Calculated properties

Q: What does r2SCAN meta-GGA give for AsTaO₄ in Pnna (remark: doubtful: it includes the strain energy of another functional's geometry)?
A: The formation energy is -2.31 eV per atom.

Task: estimate the LDA (VWN) result for ordered Mg₀.₂₅Zn₀.₇₅O in Pm3̄m.
Answer: calculated widest gap near the Fermi level 1.191 eV and calculated gap between filled and empty levels 1.191 eV
In the lab, Mg0.25Zn0.75O (alloy, wurtzite, P63mc) shows a band gap of 3.8 eV (film, 300 K, optical absorption).

Task: estimate the SevenNet-0 (machine-learned potential) result for H₄Pb₂CuO₄BrCl in P4mm.
Answer: bulk modulus 28 GPa

Task: estimate the HSE06 hybrid DFT result for the (11-20) surface of NiAs-type CrTe in P63/mmc (8.1 Å film).
Answer: calculated band gap 0.00 eV
As measured, bulk CrTe (B8_1 (NiAs type), P63/mmc) has a band gap of 0 eV (metallic, no gap).

Q: What does DFT (PBEsol) give for Sn₂CdNi in P3̄m1?
A: The volume is 20.7 Å³ per atom.

Task: estimate the DFT (PBE) result for the (112̄0) facet of AgCo in P6̄m2 (6.8 Å thick film).
Answer: mean distance to the nearest neighbour 2.495 Å, distance between the film's outermost nuclei 5.849 Å and shortest distance between two atoms 2.245 Å

Task: estimate the DFT-LDA result for the (110) surface of Co2PdNi2 in I4mm (5.3 Å film).
Answer: density of states within about 0.2 eV of the Fermi level 1.444 states/eV per atom, spin polarisation near the Fermi level -73.23 % and largest spin moment on one atom 1.883 μB

Q: What does DFT (PBE) give for a silicon dopant on an arsenic site in ordered In₀.₅Al₀.₅P₀.₅As₀.₅ in P3m1 (1 out of 9)?
A: The lattice constant a is 4.090 Å, the lattice constant c is 6.844 Å, the mean distance from the doped site to its 4 nearest neighbours is 2.513 Å and the change in volume per atom is -0.344 %.

Q: What does DFT-LDA give for Heusler LiPd2Ge in Fm-3m?
A: The density of states within about 0.4 eV of the Fermi level is 0.439 states/eV per atom.

Q: What does HSE06@PBE give for a 2D sheet of gamma-InSe (thickness of 2 layers)?
A: The calculated smallest direct gap is 1.679 eV.
Measurements on bulk InSe (rhombohedral, R3m) find a smallest direct gap of 1.35 eV.

Task: estimate the DFT (PBE) result for MoW₂NbS₈ in Pmm2.
Answer: density of states within about 0.4 eV of the Fermi level 0.239 states/eV per atom

Q: What does DFT (PBE) give for neutral copper in an interstitial position in Al₂GaPAs₂ in P3m1 (relative to the pure elements, supercell of 24 atoms)?
A: The formation energy is 1.92 eV.

Q: What does PBE+D3(BJ) give for a sheet of HfSSe in P21/m (2 layers)?
A: The calculated band gap is 0.66 eV.

Q: What does HSE06 hybrid DFT give for a 2D sheet of BiSb₃Se₃Te₃ in Cm (thickness of 2 layers)?
A: The calculated band gap is 0.60 eV.

Task: estimate the DFT (PBE) result for a neutral nitrogen interstitial in ordered In₀.₅Al₀.₂₅Ga₀.₂₅N in Pm (32-atom simulation cell).
Answer: largest shift of a host atom 0.623 Å

Q: What does r2SCAN meta-GGA give for a (100)-oriented film of Sr₄As₂O (around 7 Å in thickness, indices relative to the ordered structure's axes, outermost Sr exchanged for Ba)?
A: The work function is 2.56 eV.